Computed values

Formula  Space group  System  experimental value  Theory  Remark  Result
BaLa11  P-3m1, no. 164  -  -  PBEsol  -  bulk modulus 25 GPa
Ca3MgSnTe5  R3m, no. 160  -  -  G0W0 with spin-orbit coupling  -  computed band gap 1.2 eV
MgHfSi2Te6  R3, no. 146  -  -  r2SCAN  -  shear modulus 12 GPa; Young's modulus 30 GPa
Na2MgPt3  P63/mmc  -  -  r2SCAN  -  computed band gap 0.0 eV
AgScInO3(OH)  P2_1/m, no. 11  -  -  r2SCAN  -  bulk modulus 110 GPa
NdEuNi4  F-43m, no. 216  -  -  r2SCAN  -  bulk modulus 109 GPa
Ni5Zn3Ga2  R-3m, no. 166  -  -  r2SCAN  -  volume 12 Å³/atom
WO3 (tungstic oxide)  P-3c1, no. 165  -  WO3 (P21/c): smallest direct gap 3.5 eV (direct optical gap, photoelectrochemical)  HSE06  -  computed least direct gap 3.21 eV
Ru2Nb3O10  P42/mnm  -  -  r2SCAN  -  bulk modulus 255 GPa
W3ReGa  P4/nmm  (001) surface  -  r2SCAN  -  work function 3.6 eV
K2MgO2  Ibam, no. 72  -  -  HSE06  -  computed band gap 4.2 eV
Na2TiO3  Cmc2_1, no. 36  -  Na2TiO3 (phase not stated): formation enthalpy -1591.2 kJ/mol (298 K)  r2SCAN  -  formation energy -2.6 eV/atom
TiF6  C2/m, no. 12  -  -  r²SCAN+rVV10  -  largest atomic moment 0.46 μB; magnetisation 0.27 T
DyBO3  C2/c  -  -  G0W0 from r²SCAN  4f levels left out  least direct gap by G0W0 from r2SCAN 8.47 eV; excess of the least direct gap over the band gap by G0W0 from r2SCAN 0.02 eV
ReAlSi  I4mm  (101) surface  -  r2SCAN  may be polar  surface energy 2.7 J/m2
monoclinic gallium sesquisulfide  Cc, no. 9  -  -  r2SCAN  -  binding energy of a hydrogen-like donor 51.1 meV; orbital radius of a hydrogen-like donor 15.6 Å; static permittivity that screens a point charge 9.0
Y2GaAlS6  R3m, no. 160  -  -  HSE06+D3  -  formation energy -1.6 eV/atom
Cr3BO6(110) slab  Pnma, no. 62  -  -  r2SCAN  -  surface energy 1.8 J/m2
Mn2FeRh4Sb  I4/mmm, no. 139  -  -  r2SCAN  -  largest atomic moment 4.06 μB; magnetisation 1.46 T; size of the spin polarisation at Fermi level 7 %; lead of parallel spins over the best other order 37 meV per magnetic atom
SbAsSeS2  P21  -  -  DD-r²SCANH with spin-orbit coupling  -  computed band gap 2.4 eV
Na2O2 (sodium peroxide)  Cmce, no. 64  -  Na2O2 (P-62m): volume 12.40 Å³/atom (diffraction)  r2SCAN  -  volume 13 Å³/atom
β-lead(IV) oxide  -  -  formation enthalpy -277.4 kJ/mol (plattnerite, 298.15 K)  r2SCAN  -  formation energy -0.9 eV/atom
K3ScF6  Ia-3, no. 206  -  -  r²SCAN+rVV10  -  computed band gap 6.7 eV
CaNi4Sb2  I4/mcm  -  -  r2SCAN  -  shear modulus 34 GPa; Young's modulus 95 GPa
RbGd2H2S2(01-15) slab  R-3m, no. 166  -  -  r2SCAN  -  work function 2.5 eV
Fe2RhO3(BO3)  Pm  -  -  r²SCAN+U  -  largest atomic moment 3.82 μB; magnetisation 0.00 T; lead of parallel spins over the best other order -161 meV per magnetic atom
Ba2Sr2Ca2H7Cl4F  Pmm2  -  -  an estimate of Ce³⁺'s light (r²SCAN+U ΔSCF and a learned potential's force constants, scaled to measurement)  -  estimated energy of Ce³⁺'s 5d-4f emission 1.54 eV
Pd9Te8  Fm-3m, no. 225  -  -  r2SCAN  -  density 7.93 g/cm³; energy above competing phases 101 meV/atom; cohesive energy 3.52 eV/atom; states at Fermi level 0.88 per eV per atom
SrAl4SnO2(BO3)4  P-1, no. 2  -  -  r2SCAN  -  volume 12 Å³/atom
Tl2ScInO4  P2/m  -  -  HSE06  -  net magnetic moment 0.0 μB/atom
MgNbRhZn(331) slab  F-43m, no. 216  -  -  r2SCAN  may be polar  surface energy 1.9 J/m2
ZnBe2S3  P6_1, no. 169  -  -  r²SCAN, averaged at 300 K, over all directions  -  mean hole mass 1.20 mₑ